{"compound": "KHI2", "space_group": "R-3m", "method": "optPBE-vdW", "volume per atom [Å^3/atom]": 45}
{"compound": "Zr2TaC3", "space_group": "P-3m1", "method": "PET-OMat-S (machine-learned potential)", "volume per atom [Å^3/atom]": 12}
{"compound": "NiZrF6", "space_group": "Fm-3m", "system": "(001)-plane biaxial strain: +0.75%", "method": "PBEsol", "volume per atom [Å^3/atom]": 16}
{"compound": "FePt2Rh", "space_group": "I-4m2", "system": "P = 4 GPa", "method": "r2SCAN", "volume per atom [Å^3/atom]": 14}
{"compound": "Ga4S4TeSe", "space_group": "Imm2", "method": "r2SCAN", "volume per atom [Å^3/atom]": 25}
{"compound": "ordered Rb0.75K0.25H", "space_group": "Pm-3m", "method": "r2SCAN", "volume per atom [Å^3/atom]": 26}
{"compound": "Hf5ZrO6", "space_group": "P-6", "method": "r2SCAN", "volume per atom [Å^3/atom]": 13}
{"compound": "Cd2SeTe", "space_group": "P4/nmm", "method": "WC", "volume per atom [Å^3/atom]": 25}
{"compound": "BaCuGaSi2", "space_group": "I-4m2", "method": "PET-OMat-S (machine-learned potential)", "volume per atom [Å^3/atom]": 20}
{"compound": "In2Te", "space_group": "Cmcm", "system": "(100)-plane biaxial strain: +2%", "method": "HISS+SOC", "volume per atom [Å^3/atom]": 32}
{"compound": "In2Al5As6Sb", "space_group": "R3m", "system": "-0.75% biaxial strain in the (0001) plane", "method": "r2SCAN+D3(BJ)", "volume per atom [Å^3/atom]": 25}
{"compound": "PbZn4S4Te", "space_group": "R3m", "method": "PBEsol", "volume per atom [Å^3/atom]": 23}
{"compound": "Te2SeSO8", "space_group": "Cm", "system": "(010)-plane biaxial strain: +2%", "method": "PET-OMat-S (machine-learned potential)", "volume per atom [Å^3/atom]": 17}
{"compound": "cubic Na3SbS4", "method": "r2SCANh", "volume per atom [Å^3/atom]": 23, "experimental value": "Na3SbS4 (P-421c): volume = 23.39 Å³/atom (diffraction)"}
{"compound": "SrCu2O2", "space_group": "I41/amd", "system": "-2% uniaxial strain along [001]", "method": "optB86b-vdW", "volume per atom [Å^3/atom]": 15}
{"compound": "FeSi-type RuSi", "space_group": "P213", "system": "-1.5% uniaxial strain along [001]", "method": "CHGNet 0.3.0 (machine-learned potential)", "volume per atom [Å^3/atom]": 13}
{"compound": "SrOBr", "space_group": "C2/m", "system": "P = 6 GPa", "method": "PET-MAD-S 1.6+D3(BJ) (machine-learned potential)", "volume per atom [Å^3/atom]": 20}
{"compound": "Pb3Sn2HgTe6", "space_group": "C2/m", "method": "PBEsol", "volume per atom [Å^3/atom]": 31}
{"compound": "Ge5C3", "space_group": "R3m", "method": "HSE06", "volume per atom [Å^3/atom]": 15}
{"compound": "SnPb2SiO8", "space_group": "Cmmm", "method": "PET-OMAD-S (machine-learned potential)", "volume per atom [Å^3/atom]": 12}
{"compound": "Ti4TaCu3", "space_group": "P4/mmm", "method": "PBEsol", "volume per atom [Å^3/atom]": 15}
{"compound": "Sr4SbPBr2", "space_group": "I-4m2", "system": "P = 1 GPa", "method": "HSE06", "volume per atom [Å^3/atom]": 33}
{"compound": "Ru2RhNiAl4", "space_group": "Pmm2", "system": "-3% uniaxial deformation along [100]", "method": "MACE-MPA-0 (machine-learned potential)", "volume per atom [Å^3/atom]": 13}
{"compound": "LaPd2As2", "space_group": "Fmmm", "method": "r2SCAN", "volume per atom [Å^3/atom]": 20}
{"compound": "B1 MgTe", "method": "r2SCAN-L", "volume per atom [Å^3/atom]": 26, "experimental value": "MgTe (P63mc): volume = 32.42 Å³/atom (diffraction)"}
{"compound": "Cd5S2Te3", "space_group": "Imm2", "method": "PET-MAD-S 1.6 (machine-learned potential)", "volume per atom [Å^3/atom]": 31}
{"compound": "SnPtS2SeTe", "space_group": "P1", "method": "rVV10", "volume per atom [Å^3/atom]": 24}
{"compound": "CaRh2GaGe", "space_group": "I4mm", "method": "r2SCAN", "volume per atom [Å^3/atom]": 18}
{"compound": "Mg3BN3", "space_group": "P4/mmm", "system": "(001)-plane biaxial strain: -1.5%", "method": "LDA", "volume per atom [Å^3/atom]": 10, "experimental value": "unstrained Mg3BN3 (P63/mmc): volume = 12.46 Å³/atom (diffraction)"}
{"compound": "WTiSe3Te", "space_group": "P3m1", "system": "(0001)-plane biaxial strain: -1.5%", "method": "HSE06+D3(BJ)", "volume per atom [Å^3/atom]": 20}
{"compound": "TaPd2", "space_group": "Immm", "system": "+1.2% biaxial strain in the (001) plane", "method": "r2SCAN", "volume per atom [Å^3/atom]": 16, "experimental value": "unstrained TaPd2 (Immm): volume = 15.36 Å³/atom (diffraction)"}
{"compound": "LiVOsSi", "space_group": "F-43m", "method": "MS-PBEl", "volume per atom [Å^3/atom]": 13}